## GeSn8C in R3m, 1.5 GPa
PET-OMat-S (machine-learned potential) results
volume per atom: 30.2 Å3/atom

## Fe2Pt7 in P-31m
OFR2 results
net spin moment: 0.93 μB/atom

## Sc6MnTeSe in P-62m
MACE-MPA-0 (machine-learned potential) results
elastic stiffness c44: 41.55 GPa
VRH Poisson's ratio: 0.282
polycrystalline longitudinal sound velocity: 4.656 km/s
shear sound speed (polycrystalline): 2.565 km/s
elastic Debye temperature θ_D: 308.8 K

## ScGa2N3 in Amm2
r2SCAN results
electron effective mass m*: 0.16 m_e

## CaCo3CuB in P6/mmm
SevenNet-0 (machine-learned potential) results
elastic stiffness c44: 52.14 GPa
VRH Poisson's ratio: 0.341
polycrystalline longitudinal sound velocity: 5.665 km/s
shear sound speed (polycrystalline): 2.784 km/s
elastic Debye temperature θ_D: 397.9 K

## AgIn in Pm-3m
TPSS results
volume per atom: 20.5 Å3/atom

## ScZr4In in Cmmm
r2SCAN results
length of lattice vector a: 4.446 Å
b lattice parameter: 14.41 Å
lattice constant c: 4.311 Å
mass per unit volume: 6.308 g/cc
average nearest-neighbor distance: 3.097 Å

## V2S5 in P21/m
rMS-RPBEl results
near-Fermi-level density of states (DOS, window half-width ≈ 0.4 eV): 0.178 states/eV per atom

## Pu in P63/m
PBEsol results
remark: doubtful
length of lattice vector a: 5.958 Å
lattice constant c: 4.962 Å
mass per unit volume: 21.25 g/cc
average nearest-neighbor distance: 2.390 Å
lab value: Pu (alpha, P21/m): density = 19.8 g/cm³ (298 K)

## polar orthorhombic ZrO2
BLYP results
remark: doubtful
electron effective mass m*: 1.32 m_e

## ThCr2Si2-type SmCo2P2, uniaxially strained by +1.6% along [001]
PBEsol+DMFT results
maximum long-time d-shell magnetic moment in the paramagnetic phase: 0.374 μB
largest instantaneous d-shell magnetic moment: 1.392 μB
quasiparticle mass enhancement: 1.684

## chalcopyrite ZnGeP2 in I-42d
PBEsol+U results
computed band-gap energy: 1.19 eV
lab value: band gap = 2.0 eV (single crystal, absorption edge and electroreflectance)

## MgSnN2O8 in C2/m
DD-PBE0 results
computed band-gap energy: 5.12 eV

## ordered GaTe0.5Se0.5 in P-6m2
HSE06+D3 results
computed band-gap energy: 1.24 eV
lab value: GaTe0.5Se0.5 (alloy, monoclinic, C2/m): band gap = 1.8 eV (nanostructure, photoluminescence)

## ordered Mg0.25Hg0.75S in P-43m
LDA results
enthalpy of formation: -0.65 eV atom⁻¹

## Pt3S3TeSe2 in Cm, -0.8% biaxial strain in the (001) plane
PET-OMat-S (machine-learned potential) results
remark: doubtful: it relaxed to a cell whose proportions differ from the given one's by over 8%
volume per atom: 22.2 Å3/atom

## Nb2Ni7 in C2/m
OFR2 results
remark: doubtful: it includes the strain energy of another functional's geometry
enthalpy of formation: -0.28 eV atom⁻¹

## Zr4HfTaMo2C8 in C2/m
PBEsol results
near-Fermi-level density of states (DOS, window half-width ≈ 0.4 eV): 0.335 states/eV per atom

## Sc5Fe4Cu in P4/mmm
HSE06 results
remark: doubtful: the cell isn't fully relaxed
volume per atom: 18.2 Å3/atom

## C14H12N2S4 in P-1, 4 GPa
LDA results
computed band-gap energy: 0.67 eV

## KAgZn2F6 in P4/mmm
r2SCAN results
enthalpy of formation: -2.42 eV atom⁻¹

## ordered Si0.75Ge0.25C in Cm, Cm ordering, 38% unlike pairs
HSE06 results
volume per atom: 10.7 Å3/atom

## CrRh4 in I4/m
rSCAN results
computed band-gap energy: 0.00 eV

## CaPdO3 in P63/mmc
optB86b-vdW results
remark: doubtful: it includes the strain energy of another functional's geometry
enthalpy of formation: -1.51 eV atom⁻¹